Simulation summary

* CsRbS (P4/nmm): QSGW with the vertex band gap by QSGW with the vertex 4.11 eV, least direct gap by QSGW with the vertex 4.11 eV
* CaSb2O4 (I4/mmm): QSGW with the vertex band gap by QSGW with the vertex 2.58 eV, least direct gap by QSGW with the vertex 2.94 eV
* CdI2-type ZrSe₂: QSGW with the vertex band gap by QSGW with the vertex 1.12 eV, least direct gap by QSGW with the vertex 2.06 eV; vs experiment: band gap 1.2 eV, smallest direct gap 1.61 eV
* CaAlGeH (P3m1): QSGW with the vertex band gap by QSGW with the vertex 1.32 eV, least direct gap by QSGW with the vertex 1.97 eV
* Cu2HgSiS4 (I-4): QSGW with the vertex band gap by QSGW with the vertex 2.07 eV, least direct gap by QSGW with the vertex 2.07 eV
* Sr(N₃)₂ (I422): QSGW with the vertex band gap by QSGW with the vertex 7.62 eV, least direct gap by QSGW with the vertex 7.62 eV
* chalcopyrite CuGaTe₂: QSGW with the vertex band gap by QSGW with the vertex 1.61 eV, least direct gap by QSGW with the vertex 1.61 eV; vs experiment: band gap 1.23 eV (chalcopyrite)
* orthorhombic CaH₂: QSGW with the vertex band gap by QSGW with the vertex 5.42 eV, least direct gap by QSGW with the vertex 6.29 eV